Q: What does LDA give for C2Pb5Si (P3m1, trigonal) (under biaxial strain of +1.5% in the (0001) plane)?
A: The density of states within about 0.2 eV of the Fermi level is 0.460 states/eV per atom.

Q: What does r2SCAN give for Ag2Li (P6/mmm, hexagonal)?
A: The density of states within about 0.2 eV of the Fermi level is 0.274 states/eV per atom and the mean Fermi velocity is 11.67 10⁵ m/s.

Q: What does PBE give for Se3Sn2Zn (I4/mmm, tetragonal) (remark: doubtful)?
A: The density of states within about 0.2 eV of the Fermi level is 0.091 states/eV per atom.

Task: estimate the LAK result for NbV (Cmmm, orthorhombic) (under biaxial strain of +1.2% in the (010) plane).
Answer: density of states within about 0.2 eV of the Fermi level 1.607 states/eV per atom, mean Fermi velocity 3.858 10⁵ m/s, energy relative to the unstrained cell 3.643 meV/atom and mean in-plane stress, positive in tension 2.667 GPa

Task: estimate the PBEsol result for Co2Pd (P63/mmc, hexagonal).
Answer: density of states within about 0.2 eV of the Fermi level 1.173 states/eV per atom, spin polarisation near the Fermi level -78.96 % and largest spin moment on one atom 1.871 μB

Q: What does vdW-DF2 give for S2Se2TaV (P3m1, trigonal)?
A: The density of states within about 0.2 eV of the Fermi level is 0.572 states/eV per atom, the spin polarisation near the Fermi level is -13.75 % and the largest spin moment on one atom is 0.951 μB.

Q: What does PBE give for PbCdSTe (P4/mmm) (at 1 GPa)?
A: The density of states within about 0.2 eV of the Fermi level is 0.146 states/eV per atom.

Q: What does PBEsol give for Sn (Pm-3m)?
A: The density of states within about 0.2 eV of the Fermi level is 0.554 states/eV per atom, the mean Fermi velocity is 13.36 10⁵ m/s, the shear modulus (Hill average) is 15.00 GPa, the Young's modulus (Hill average) is 41.27 GPa, the elastic constant C11 is 125.6 GPa and the elastic constant C12 is 20.52 GPa.
As measured, Sn (I41/amd) has a shear modulus of 18 GPa. As measured, Sn (β, I41/amd) has a Young's modulus of 54 GPa.